Calculated properties

According to GGA-PBEsol, NaPF$_{6}$ (sodium hexafluorophosphate) [R$\bar{3}$, No. 148] (remark: without LO-TO splitting) has a top optical phonon of 803 cm⁻¹.
At the PET-MAD-S 1.6 (machine-learned potential) level, Mg$_{10}$TlCd [C2, No. 5] (remark: without LO-TO splitting) shows a top optical phonon of 262 cm⁻¹.
Measurements on unstrained CdTe (F-43m) find a highest zone-centre phonon of 141 cm⁻¹ (Raman scattering). According to Stillinger-Weber (force field), CdTe (cadmium(II) telluride) (+0.5% (110) biaxial strain) (remark: without LO-TO splitting) has a top optical phonon of 169 cm⁻¹.
According to LDA, HgZnSe2 [P3m1] (remark: without LO-TO splitting) has a top optical phonon of 218 cm⁻¹.